Calculated properties

At the LDA level, a two-dimensional crystal of GeSb2Te4 (space group R3m, No. 160) (2-layer slab) (remark: doubtful) shows a workfunction of 5.4 eV. According to r²SCAN, Hf2Ni3Si4(110) (space group Cmce, No. 64) (t_film = 9.6 Å) has an electronic density of states near the Fermi level (within about 0.2 eV) of 0.401 states/eV per atom. At the PBE level, SrCaTi2O6 (space group I-42m, No. 121) (remark: doubtful: it includes the strain energy of another functional's geometry) shows a ΔH_mix relative to SrTiO3 (I4/mcm) and CaTiO3 (I4/mcm) of 7.185 meV/atom. At the PBEsol level, a neutral vacant niobium site in Na2TaNbO6 (space group R-3, No. 148) (40 atoms per supercell) shows a net spin magnetic moment per cell of 5.001 μB and a maximum site-projected spin moment of 0.531 μB. At the LDA level, CsPbBr2Cl (space group P4/mmm, No. 123) shows a formation enthalpy of -1.5 eV per atom. Experiment gives Fe (Im-3m) a saturation moment per atom of 2.2 μB (bulk). According to PW91, bcc Fe (space group Im-3m) has a net magnetization of 2.1 Bohr magnetons per atom. According to PBE, the (100) surface of SrLaGaO4 (space group I4mm) (9.6 Å film) has an ionization potential (IP) of 4.2 eV. At the r²SCAN level, a neutral vacant iron site in half-Heusler TaFeSb (supercell size: 24 atoms, reference: pure elements) shows an energy of formation of 3.0 eV. According to PBEsol, zinc blende GaBi(110) (t_film = 4.5 Å) has an electron affinity χ of 3.8 eV. According to PBEsol, the (11-20) surface of NbWMo (space group P3m1) (9.0 Å film) has a workfunction of 4.6 eV. At the PBE level, Sc3InN4(11-20) (space group R-3m, No. 166) (t_film = 6.5 Å) shows a mean nearest-neighbour distance of 2.097 Å, a height difference between the highest and lowest nuclei in the film of 4.852 Å and a shortest nearest-neighbor distance of 2.054 Å. According to PW91, TlSe-type TlInTe2(101) (space group I4/mcm, No. 140) (t_film = 8.1 Å) (remark: doubtful: it includes the strain energy of another functional's geometry) has a surface energy of 0.4 J m-2. According to PET-OMAD-S (machine-learned potential), rutile VO2(001) (t_film = 5.4 Å) has a surface energy of 1.2 J m-2. According to HSE06, phenacite-type Ge3N4 has a calculated minimum direct band gap of 3.237 eV. At the LDA level, substitutional iron on the lead site in PbCdTe2 (space group R-3m, No. 166) (1 in every 7 substituted) shows an electronic density of states near the Fermi level (within about 0.4 eV) of 0.319 states/eV per atom, a degree of spin polarisation around E_F of -29.38 %, a net spin magnetic moment per cell of 3.987 μB and a maximum site-projected spin moment of 3.046 μB. In experiments on CdSe (P63mc), the electron affinity is 4.95 eV (approximate value). At the PBEsol level, wurtzite CdSe(11-20) (space group P6_3mc, No. 186) (t_film = 6.4 Å) shows an electron affinity χ of 4.1 eV. At the HSE06 level, substitutional arsenic on the tellurium site in a sheet of Sb2Se2Te (14.3% As-doped) shows an ionization potential (IP) of 5.9 eV. At the PBEsol level, NaLiTaNbO6 (space group R3) shows an aggregate shear-wave velocity V_S of 3.460 km/s and a Debye temperature derived from elastic moduli of 509.5 K. At the PBEsol level, TiRuNb2O8 (space group C222, No. 21) shows a mass density of 5.590 g/cm3, a mean nearest-neighbour distance of 1.956 Å, an a-axis length of 5.612 Å, a unit cell dimension b of 8.679 Å, a c-axis length of 5.644 Å and an average distance from Ti to its 6 nearest neighbors of 1.945 Å. At the vdW-DF level, LaCo2Ge(11-20) (space group R-3m, No. 166) (t_film = 6.1 Å) shows a workfunction of 3.1 eV. At the HSE06@PBE level, a neutral vacant hafnium site (site 3 of 5) in GeHf5N8 (space group Pm, No. 6) (28 atoms per supercell) shows a calculated gap between the highest occupied and lowest unoccupied levels of 1.057 eV. According to PBE, TaTe4 (space group P4/mcc) has a formation enthalpy of -0.3 eV per atom. At the AM05 level, Pt4NiPd3Si8 (space group Pm, No. 6) (remark: doubtful: it includes the strain energy of another functional's geometry) shows a ΔH_mix relative to PtNiSi2 (Pm) and PtPdSi2 (Pm) of 2.234 meV/atom. According to PET-OMAD-S (machine-learned potential), ScInN2 (space group P4/mmm, No. 123) has a bulk modulus B_0 of 182 GPa. According to PBE, the (11-20) surface of CuGaS2 (space group P3m1) (7.6 Å film) has an ionization potential (IP) of 5.1 eV. According to PBE0, a neutral vacant nitrogen site (next to 3 Al and 1 In) in In2AlN3 (space group P3m1, No. 156) (24 atoms per supercell) (remark: doubtful: the moment doesn't fit the electron count, so bands are partly filled on this k-mesh) has a calculated largest energy gap near the Fermi level of 1.864 eV, a calculated gap between the highest occupied and lowest unoccupied levels of 0.000 eV, a net spin magnetic moment per cell of 0.501 μB and a maximum site-projected spin moment of 0.029 μB. At the PBE level, monoclinic HfO2(001) (space group P2_1/c, No. 14) (t_film = 5.2 Å) (remark: doubtful: it includes the strain energy of another functional's geometry) shows a surface energy of 1.2 J m-2. According to rSCAN, BaAl4 (space group I4/mmm, No. 139) has an electronic density of states near the Fermi level (within about 0.4 eV) of 0.241 states/eV per atom. At the PBEsol level, a neutral vacant oxygen site (next to 2 Nb and 1 W) in HfW2NbO8 (space group P2/m, No. 10) (24 atoms per supercell) shows an average nearest-neighbor outward relaxation at the defect site of -0.338 Å and a maximum displacement of a host atom from its unrelaxed position of 0.510 Å. As measured, LaSO (Cmce) has a volume of 19.43 Å³/atom (diffraction). At the PBE level, LaSO (space group Cmce, No. 64) shows an atomic volume of 20 Å3/atom. According to PBE, Ta2AsP (space group Imm2, No. 44) has an electronic density of states near the Fermi level (within about 0.4 eV) of 0.203 states/eV per atom, a G_VRH of 106.7 GPa and a Hill Young's modulus E_H of 269.5 GPa. At the PBE level, substitutional boron on the carbon site (next to 1 Si) in Pt2Si3C3Sn2 (space group P3m1, No. 156) (1 in every 12 substituted) shows an electronic density of states near the Fermi level (within about 0.4 eV) of 0.239 states/eV per atom.